Compound  Space group  Method  Remark  Formation enthalpy [eV atom⁻¹]  measured
Ag₃Pd₃Sn₂  Pm  SevenNet-0 (machine-learned potential)  -  -0.29  -
Y₆Cr₂PtAu₉  R3̄  PBE  -  -0.69  -
L12 TiAl₃  Pm3̄m  PBEsol  -  -0.38  TiAl3 (I4/mmm): formation enthalpy = -147.7 kJ/mol (298 K, direct reaction calorimetry)
GaAl₂PAs₂  I4̄m2  PET-MAD-S 1.6 (machine-learned potential)  -  -0.59  -
Ga₂AlN₃  R3  PET-OMat-S (machine-learned potential)  -  -0.83  -
MgZnGa₄O₈  F4̄3m  LDA  doubtful: it includes the strain energy of another functional's geometry  -2.22  -
ScFeS₃  Pm3̄m  AM05  doubtful: it includes the strain energy of another functional's geometry  -0.42  -
Ta₃MoS₇Se  P3m1  revPBE  doubtful: it includes the strain energy of another functional's geometry  -0.99  -
Ti₃SiO₈  P2/m  PBEsol  -  -3.03  -
GaAlO₃  R3c  MACE-MPA-0 (machine-learned potential)  -  -2.58  -
GaB₃N₂P₂  Pmm2  MACE-MPA-0 (machine-learned potential)  doubtful: it includes the strain energy of another functional's geometry  -0.05  -
Ru₃Co  Pmm2  PBEsol  -  0.07  -
RuNiCu₂  P4/mmm  LAK  doubtful  0.18  -
GaAl₃P₃As  Pmm2  r²SCAN  doubtful: it includes the strain energy of another functional's geometry  -0.65  -
SnZnSSe  P3m1  r²SCAN  doubtful: it includes the strain energy of another functional's geometry  -0.51  -
ordered Sn₀.₅Ge₀.₅  P6₃/mmc  PET-OMAD-S (machine-learned potential)  -  0.15  -
cubic perovskite CsPbBr₃  -  PBE  -  -1.40  -
PbSrFeBiO₆  F4̄3m  WC  not the ground state; doubtful: it includes the strain energy of another functional's geometry  -1.56  -
CdAl₂SiO₆  P6̄m2  SevenNet-l3i5 (machine-learned potential)  doubtful: it relaxed to a cell whose proportions differ from the given one's by over 8%  -1.92  -
HfSnO₄  P2₁2₁2  r²SCAN  doubtful: it includes the strain energy of another functional's geometry  -2.88  -
ordered Ga₀.₁₂₅Al₀.₈₇₅P  R3m  PBEsol  -  -0.55  -
AlBP₂  P3m1  PBEsol  doubtful: it includes the strain energy of another functional's geometry  0.00  -
TiNb7N8  Cmmm  WC  -  -1.47  -
PbHgTe2  R-3m  r²SCAN  -  -0.24  -
ordered CdSe₀.₂₅Te₀.₇₅  Pmm2  PET-OMAD-S+D3(BJ) (machine-learned potential)  -  -0.32  -
Y₂Sc₂InN₅  R3m  PW91  doubtful: it includes the strain energy of another functional's geometry  -1.61  -
TaNb₂CN₂  C2  PBE  doubtful: it includes the strain energy of another functional's geometry  -0.90  -
HfWNb2O8  Cmm2  r2SCAN+rVV10  doubtful: it includes the strain energy of another functional's geometry  -2.77  -
CsNbO3  R3m  r²SCAN  doubtful: it includes the strain energy of another functional's geometry  -2.61  -
WHfSe2Te2  P-6m2  rev-vdW-DF2  -  -0.47  -
InGaAlAs₃  P3m1  SevenNet-l3i5 (machine-learned potential)  -  -0.34  -
CdZnO2  P3m1  PBEsol  -  -1.21  -